Na2HgO2 (I4/mmm): calculated and measured properties

Lattice constant c
- calculated, GGA-PBEsol: 13.35 Å
- calculated, GGA-PBE: 13.48 Å
- calculated, r²SCAN: 13.35 Å
- experiment: 13.3 Å (diffraction)

Volume
- calculated, rev-vdW-DF2: 15.57 Å³/atom
- calculated, PBEsol+D3: 14.67 Å³/atom
- calculated, GGA-PBEsol: 15.43 Å³/atom
- calculated, HSE: 15.63 Å³/atom
- calculated, PET-OMAD-S (machine-learned potential): 15.44 Å³/atom
- calculated, r²SCAN: 15.26 Å³/atom
- calculated, DFT-LDA: 14.23 Å³/atom
- calculated, GGA-PBE: 16.19 Å³/atom
- calculated, MACE-MPA-0 (machine-learned potential): 16.36 Å³/atom
- calculated, r2SCAN+rVV10: 14.95 Å³/atom
- calculated, PBE+D3: 15.75 Å³/atom
- calculated, SevenNet-0 (machine-learned potential): 16.23 Å³/atom
- calculated, rSCAN: 15.17 Å³/atom
- calculated, r2SCANh: 15.18 Å³/atom
- experiment: 15.49 Å³/atom (diffraction)
- experiment: 15.58 Å³/atom (diffraction)

Lattice constant a
- calculated, r²SCAN: 3.381 Å
- calculated, GGA-PBEsol: 3.4 Å
- calculated, GGA-PBE: 3.468 Å
- experiment: 3.413 Å (diffraction)